First-principles data

Crystal & Space group & Case & expt. & Method & Remark & Mean atomic volume [Å³ per atom] \\
\hline
K2VFCl4 & P4/mmm & - & - & DFT (PBEsol) & - & 24.9 \\
Pt$_{5}$SbSc & P4/mmm & - & - & PET-MAD-S 1.6 (machine-learned potential) & - & 17.4 \\
N$_{2}$O$_{3}$Sc$_{6}$ & C2/m & - & - & DFT (PBEsol) & - & 12.0 \\
Ba$_{2}$Bi$_{2}$F$_{2}$IrRh & P$\bar{4}$m2 & - & - & PET-MAD-S 1.6 (machine-learned potential) & - & 23.3 \\
FeHf$_{5}$ & C2/m & +0.5% axial strain in the [001] direction & - & MACE-MPA-0 (machine-learned potential) & - & 19.9 \\
Hf5Ge3 & P63/mcm & - & - & PET-OMat-S (machine-learned potential) & - & 19.2 \\
BPd$_{3}$Yb & Pm$\bar{3}$m & - & volume 13.66 Å³/atom (diffraction) & HSE06 hybrid DFT & - & 15.8 \\
C$_{18}$H$_{12}$Br$_{4}$ & P$\bar{1}$ & (001)-plane biaxial strain: -1.2% & - & r²SCAN+D3(BJ) & - & 12.4 \\
Ca2MgRhO6 & R-3 & - & - & DFT (PBEsol) & not the ground state; doubtful & 11.3 \\
PbS$_{4}$Te$_{2}$Zn$_{5}$ & R3 & - & - & SevenNet-l3i5 (machine-learned potential) & - & 25.4 \\
chalcopyrite As$_{2}$GeZn & - & (100)-plane biaxial strain: +1% & unstrained As2GeZn (I-42d): volume 22.40 Å³/atom (diffraction) & HSE06 hybrid DFT & - & 23.0 \\
Ni & - & - & volume 10.94 Å³/atom (diffraction) & EAM (force field) & - & 10.9 \\
CaCdSr$_{4}$ & P4/mmm & - & - & HSEsol & - & 44.9 \\
BrGeP & P6$_{3}$mc & - & - & PBEsol+D3(BJ) & doubtful: it relaxed to a cell whose proportions differ from the given one's by over 8% & 21.2 \\
AgNiSn$_{2}$ & P2$_{1}$/m & -4.5% axial strain in the [010] direction & - & DFT (PBEsol) & - & 18.7 \\
AlIn$_{4}$P$_{4}$Sb & R3m & +0.5% axial strain in the [0001] direction & - & GFN1-xTB (tight binding) & - & 26.5 \\
Pb$_{3}$Se$_{7}$Zn$_{4}$ & Cm & - & - & DFT (PBEsol) & - & 27.8 \\
AlGaO$_{8}$V$_{2}$ & Cm & - & - & MACE-MPA-0 (machine-learned potential) & - & 11.5 \\
Ti2BiSb3 & Fmm2 & -0.5% biaxial strain in the (001) plane & - & DFT (PBEsol) & - & 21.4 \\
CaTl2Se2O8 & R-3m & - & - & SevenNet-0 (machine-learned potential) & - & 17.9 \\
BaCu$_{2}$S$_{4}$Ti & I222 & pressure: 1.5 GPa & - & DFT (PBEsol) & - & 20.9 \\
BeCd$_{2}$S$_{2}$Se & Imm2 & - & - & DFT (PBEsol) & - & 21.7 \\
Cr$_{3}$Ge$_{2}$Mo$_{3}$ & R32 & - & - & r2SCAN meta-GGA & - & 13.5 \\
Nb2MnAu9 & P4/mmm & - & - & optPBE-vdW & doubtful & 18.2 \\
AlAu7 & P2/m & - & - & SevenNet-0 (machine-learned potential) & - & 17.8 \\
AlAs$_{2}$In$_{3}$P$_{2}$ & Cm & - & - & DFT (PBEsol) & - & 25.4 \\
As$_{4}$Sn$_{3}$ & P$\bar{4}$3m & pressure: 3 GPa & - & MS2 & - & 25.5 \\
Al$_{4}$NbPt$_{2}$W$_{2}$ & C222 & pressure: 4 GPa & - & PET-OMAD-S (machine-learned potential) & - & 15.0 \\
Gd$_{4}$PSnTe$_{2}$ & P2/m & - & - & SevenNet-0 (machine-learned potential) & - & 29.1 \\
C4H6N2O4 & P-1 & at 1 GPa & C4H6N2O4 (P-1) at ambient pressure: volume 9.08 Å³/atom (150 K, diffraction) & r²SCAN+D3(BJ)-ATM & - & 8.3 \\
Co$_{2}$NiPt$_{2}$ & Imm2 & (001)-plane biaxial strain: -1.5% & - & CHGNet 0.3.0 (machine-learned potential) & - & 12.8 \\
CHfN$_{2}$Ti$_{3}$ & P1 & -1.6% axial strain in the [100] direction & - & HSE06 hybrid DFT & - & 11.4 \\